[r2SCAN+SOC] In3Al2GaP5Bi (space group Cm) (remark: doubtful: it includes the strain energy of another functional's geometry): enthalpy of formation = -0.36 eV atom⁻¹
[DD-PBE0] PbTi2SnO6 (space group Amm2), +2.4% biaxial strain in the (001) plane: theoretical minimum vertical band gap = 2.352 eV
[r2SCAN] LiLaSTe (space group R-3m, no. 166): mean atomic volume = 27.9 Å3/atom
[HSE06] Ag3SO4F (space group P-43m), at 16 GPa: mean atomic volume = 12.1 Å3/atom
[PBEsol] ZrCdNa2O4 (space group I-4, no. 82): mean atomic volume = 16.0 Å3/atom
[PBEsol] AuNiTi2 (space group P4mm, no. 99): bulk modulus B0 = 162 GPa
[PBEsol] CuLaOTe (space group P4/nmm, no. 129) (remark: without LO-TO splitting): highest-frequency Γ mode without LO–TO splitting = 403 cm-1
[r2SCANh] MgSiN2 (space group R3m, no. 160): theoretical minimum vertical band gap = 2.863 eV [experiment: MgSiN2 (Pna21): smallest direct gap 6.35 eV (film, optical transmittance)]